Calculated properties

formula & symmetry & case & experiment & method & remark & result \\
\hline
AgBi3As2Te2 & P-4m2 & - & - & r2SCAN meta-GGA & - & formation energy 0.10 eV/atom \\
Pb$_{3}$Ge$_{2}$Sn & I$\bar{4}$m2 & -1.5% equibiaxial strain in (001) & - & GGA-PBEsol & - & volume 33.3 Å³/atom \\
Cs4CdSc2Cl12 & R-3m & +2.25% shear strain between [11-20] and [1-100] & - & HSE06 hybrid DFT & doubtful & electron effective mass 2.07 m_e \\
Rb$_{2}$Se$_{5}$ & C2/m & - & - & PET-MAD-S 1.6 (machine-learned potential) & - & formation energy -0.71 eV/atom \\
V$_{3}$Re$_{4}$Si & Pmmm & - & - & r2SCAN meta-GGA & - & formation energy -0.40 eV/atom \\
D019 WCo$_{3}$ & P6$_{3}$/mmc & without spin polarization & - & TM & doubtful: it includes the strain energy of another functional's geometry & energy relative to the ferromagnetic start 15.60 meV per Co atom \\
Ru$_{4}$Pd$_{4}$Ni & I4/mmm & [001] axis strained uniaxially by +1% & - & r2SCAN+rVV10 & - & density of states within about 0.2 eV of the Fermi level 1.435 states/eV per atom \\
Mg$_{2}$SnSiN$_{4}$ & Ama2 & - & - & HSE06 hybrid DFT & - & density 4.302 g/cm³; mean distance to the nearest neighbour 1.861 Å; lattice constant a 6.644 Å; lattice constant b 6.658 Å; lattice constant c 8.776 Å \\
ScNb$_{2}$O$_{6}$ & P2$_{1}$ & [100] axis strained uniaxially by +1% & - & PET-OMat-S (machine-learned potential) & - & energy relative to the unstrained cell 0.546 meV/atom; uniaxial stress, positive in tension 1.427 GPa \\
CrNi$_{6}$Bi & P4/mmm & - & - & GGA-PBEsol & - & volume 12.1 Å³/atom \\
Cd$_{2}$Mg$_{8}$Se$_{3}$STe$_{6}$ & Pm & - & - & r2SCAN meta-GGA & - & volume 30.5 Å³/atom \\
Mg$_{2}$ScCrO$_{6}$ & C2/m & - & - & SevenNet-0 (machine-learned potential) & - & bulk modulus 150 GPa \\
WSe$_{2}$ & Pmn2$_{1}$ & at 8 GPa & WSe2 (P63/mmc) at ambient pressure: volume = 20.15 Å³/atom (diffraction) & rev-vdW-DF2 & - & volume 18.8 Å³/atom \\
K$_{2}$LiAgPbO$_{4}$ & Cm & - & - & r2SCAN meta-GGA & - & formation energy -1.22 eV/atom \\
LiCdI3 & C2/m & +1.6% uniaxial strain along [100] & - & rev-vdW-DF2 & - & calculated smallest direct gap 2.325 eV \\
K$_{2}$UO$_{4}$ & I4/mmm & +3% (100) biaxial strain, out-of-plane dimension fixed & - & DSH & - & calculated smallest direct gap 6.321 eV \\
Au2CeSn2 & I4/mmm, #139 & - & - & HSE06 hybrid DFT & doubtful: it includes the strain energy of another functional's geometry & formation energy -0.73 eV/atom \\
Ta$_{2}$Pt$_{9}$Ni & P4/mmm & - & - & DFT-LDA & - & density of states within about 0.4 eV of the Fermi level 0.796 states/eV per atom; spin polarisation near the Fermi level -14.15 %; largest spin moment on one atom 0.310 μB \\
Fe$_{5}$PtCoNi$_{3}$ & P4mm & - & - & PET-OMat-S (machine-learned potential) & - & lowest optical phonon at the zone centre (negative if imaginary) 58.66 cm⁻¹ \\
Sr$_{3}$Pb$_{5}$O$_{8}$ & I4mm & - & - & r2SCAN meta-GGA & - & volume 18.9 Å³/atom \\
CaFeOTe & P2$_{1}$/m & -2% equibiaxial strain in (001) & - & HSE06 hybrid DFT & - & largest spin moment on one atom 3.524 μB \\
N & C2/c & at 4 GPa & - & DFT-LDA & - & electron effective mass 1.52 m_e \\
Pb$_{4}$CdSeTe$_{4}$ & I4/mmm & - & - & HSE06 hybrid DFT & - & calculated smallest direct gap 1.294 eV; median energy of the optical transitions 2.509 eV \\
Y$_{2}$RuZnC & P4/mmm & - & - & HSE06 hybrid DFT & - & calculated band gap 0.00 eV \\
TcPdO$_{4}$ & P2$_{1}$/c & - & - & GGA-PBEsol & doubtful: a missing or small moment may come from starting with too little spin, or none & density of states within about 0.4 eV of the Fermi level 0.537 states/eV per atom \\
PdGa$_{5}$ & I4/mcm & +2.25% shear, axes [110] and [001] & - & r2SCAN meta-GGA & - & mean distance to the nearest neighbour 2.584 Å; shortest distance from Pd to its first shell of neighbours 2.482 Å; longest distance from Pd to its first shell of neighbours 2.715 Å \\
wurtzite InSb & - & at 1 GPa & InSb (cubic, F-43m) at ambient pressure: band gap = 0.18 eV (300 K) & HSE06 hybrid DFT & - & calculated band gap 0.44 eV \\
Sr$_{2}$SnO$_{4}$ & P4$_{2}$/ncm & [001] axis strained uniaxially by +0.5% & - & r2SCAN meta-GGA & - & median energy of the optical transitions 9.393 eV; energy relative to the unstrained cell 0.166 meV/atom; uniaxial stress, positive in tension 0.821 GPa \\
B2Br3I3 & Pm & - & - & r2SCAN+D3(BJ) & - & calculated band gap 3.20 eV \\
Fe$_{2}$CoNi$_{5}$ & Pmmm & - & - & r2SCAN meta-GGA & doubtful: it includes the strain energy of another functional's geometry & formation energy -0.12 eV/atom \\
Mn$_{5}$PtNi$_{2}$ & I4/mmm & - & - & GGA-PBEsol & doubtful & magnetic moment 0.77 μB/atom \\
C$_{5}$H$_{5}$Cl$_{3}$Ti & P2$_{1}$/m & at 1.5 GPa & - & DFT-LDA & - & hole mass (harmonic mean over directions) 4.210 m_e \\